Simulation summary

Crystal, Space group, System, Theory, Remark, Result, measured
orthorhombic HfMoP₂, No. 44, under uniaxial strain of -1.2% in the [100] direction, PET-OMat-S (machine-learned potential), -, cell volume per atom 16.1 Å³/atom, -
orthorhombic PdCo₅GeSi₅, No. 25, -, WC, doubtful: it includes the strain energy of another functional's geometry, heat of formation -0.40 eV atom⁻¹, -
D022 NbAl₃, -, -, MACE-MPA-0 (machine-learned potential), -, cell volume per atom 15.5 Å³/atom, -
trigonal ScCu₂InO₄, No. 164, +1% equibiaxial strain in (0001), MACE-MPA-0 (machine-learned potential), without LO-TO splitting, highest Γ-point phonon frequency 676 cm-1, -
AuYTe2, R3m, -, r2SCAN, doubtful: it includes the strain energy of another functional's geometry, heat of formation -0.88 eV atom⁻¹, -
tetragonal Na₂TaNbO₆, No. 123, -, PBEsol, -, wavenumber of the lowest-lying optical phonon at the Brillouin zone centre (negative if imaginary) -148.1 cm-1; average high-frequency dielectric constant 5.698; zero-frequency electronic refractive index (directional average) 2.387; refractive index difference n_e − n_o -0.002, -
tetragonal Rb₅Cd₂As₃, No. 139, -, PET-OMat-S (machine-learned potential), -, bulk modulus B 18 GPa, -
Fe₂AlB₂ MAB phase, -, +0.8% equibiaxial strain in (001), PBE, -, net magnetic moment μ 0.52 Bohr magnetons per atom, "unstrained Fe2AlB2 (Cmmm): saturation moment per atom 0.48 μB (2 K, saturation magnetisation)"
PtS₂, -, "sheet, in the PtSe₂ lattice", PBEsol, -, computed electronic band gap 1.39 eV, -
tetragonal CdSnO₂, No. 99, -, LDA, -, heat of formation -1.20 eV atom⁻¹, -
orthorhombic CdZnPbO₄, No. 51, -, r2SCAN, -, cell volume per atom 13.5 Å³/atom, -
trigonal AsAlN₂, No. 156, -, PBEsol, without LO-TO splitting, highest Γ-point phonon frequency 846 cm-1, -
trigonal As₃Se₂S, No. 164, under 5 GPa pressure, PBEsol, -, relative volume variation -6.616 %, -
orthorhombic Ba₃Ti₂SnO₉, No. 65, -, HSEsol, -, computed electronic band gap 3.74 eV, -
InScAl2O6, P21/c, -, MACE-MPA-0 (machine-learned potential), -, wavenumber of the lowest-lying optical phonon at the Brillouin zone centre (negative if imaginary) -100.1 cm-1, -
TiSi4C5, R3m, -, mBJ, -, computed minimum direct band gap 1.825 eV, -
rhombohedral InGaZnO₄, No. 160, -, LDA, -, wavenumber of the lowest-lying optical phonon at the Brillouin zone centre (negative if imaginary) 88.41 cm-1, -
cubic perovskite SrTiO₃, -, -, revPBE, doubtful, hole eff. mass (directional harmonic avg.) 1.220 m_e, -
monoclinic In₂GaAl₃N₆, No. 8, -3.6% equibiaxial strain in (001), PBE, -, cell volume per atom 11.9 Å³/atom, -
trigonal In₂GaAlSb₄, No. 156, -, MACE-MPA-0 (machine-learned potential), -, bulk modulus B 44 GPa, -
orthorhombic Pt₂NiSi₆, No. 71, -, SevenNet-l3i5 (machine-learned potential), without LO-TO splitting, highest Γ-point phonon frequency 340 cm-1, -
monoclinic BiNbTe₄, No. 11, -, PBE+D3(BJ), -, electronic density of states near the Fermi level (within about 0.4 eV) 0.601 states/eV per atom, -
In2SeS, P-6m2, P-6m2 order with 0% unlike pairs, PET-OMat-S+D3(BJ) (machine-learned potential), -, relative energy vs. the P6̄m2 ordering with 33% heteroatomic pairs -0.388 meV/atom, -
orthorhombic MgZnO₂, No. 31, under uniaxial strain of +2% in the [010] direction, mBJ, doubtful, hole eff. mass (directional harmonic avg.) 1.335 m_e, -
orthorhombic In₂GaAl₄P₇, No. 44, -, PBE, -, cell volume per atom 22.3 Å³/atom, -
trigonal Te, No. 152, -2.4% equibiaxial strain in (0001), r2SCAN+D3(BJ), doubtful: the gap is so narrow that the bands may be crossed or inverted, computed minimum direct band gap 0.128 eV, unstrained Te (P3121): band gap 0.33 eV (298 K)
monoclinic Sb₂O₅, No. 14, under 10 GPa pressure, r2SCAN+rVV10, -, cell volume per atom 10.7 Å³/atom, Sb2O5 (C2/c) at ambient pressure: volume 11.37 Å³/atom (diffraction)
monoclinic Hf₂Br₃Cl₃, No. 8, +2% equibiaxial strain in (001), optB88-vdW, -, electronic density of states near the Fermi level (within about 0.2 eV) 0.704 states/eV per atom, -
HfZrP₂Br₂, -, "sheet, in the HfZrP₂Cl₂ lattice", PBEsol, doubtful, valence band maximum below the vacuum level 6.46 eV, -
rhombohedral Cr2Se3, R-3, -1.2% biaxial strain in the (0001) plane, SevenNet-l3i5 (machine-learned potential), -, E(ε) − E(0) 1.924 meV/atom; ⟨σ_∥⟩ (tension positive) -1.254 GPa, -
monoclinic Mg₆CdZnO₈, No. 10, "(010) biaxial strain, ε_∥ = +1.5%, ε_⊥ = 0", vdW-DF-C09, -, E(ε) − E(0) 5.184 meV/atom; ⟨σ_∥⟩ (tension positive) 5.330 GPa, -
monoclinic Rb₂N₂O₃Se₂S, No. 6, "(001) biaxial strain, ε_∥ = +1.6%, ε_⊥ = 0", MACE-MPA-0+D3(BJ) (machine-learned potential), -, E(ε) − E(0) 1.294 meV/atom; ⟨σ_∥⟩ (tension positive) 0.514 GPa, -